Task: estimate the PET-MAD-S 1.6 (machine-learned potential) result for C3Si2Sn3 (Pm, No. 6).
Answer: mean atomic volume 16.8 Å3/atom

Q: What does PBE+U give for Co13Fe4GdSm (R3m, No. 160)?
A: The mean atomic volume is 13.0 Å3/atom.

Task: estimate the DFT (PBEsol) result for Cu2PdSn (P21/m, No. 11).
Answer: mean atomic volume 14.5 Å3/atom

Experimentally, Si2Zr (Cmcm) has a volume of 16.79 Å³/atom (diffraction).
Task: estimate the SevenNet-l3i5 (machine-learned potential) result for Si2Zr (Cmcm, No. 63).
Answer: mean atomic volume 16.9 Å3/atom

Q: What does PET-OMat-S (machine-learned potential) give for AgCuO (Cmcm, No. 63) ((100) in-plane biaxial strain of +3%)?
A: The mean atomic volume is 14.6 Å3/atom.

Q: What does DFT (PBE) give for CoGe4Pt3 (Pm, No. 6) ((001) in-plane biaxial strain of +0.75%)?
A: The mean atomic volume is 16.0 Å3/atom.

Task: estimate the DFT (PBEsol) result for ordered AlP0.5As0.25Sb0.25 (Pmm2, No. 25) ((010) in-plane biaxial strain of -1%).
Answer: mean atomic volume 22.7 Å3/atom

In the lab, unstrained BiPd (Cmc21) shows a volume of 20.90 Å³/atom (diffraction).
Q: What does DFT (PBE) give for BiPd (Cmc21, No. 36) ((001) in-plane biaxial strain of +0.5%)?
A: The mean atomic volume is 22.1 Å3/atom.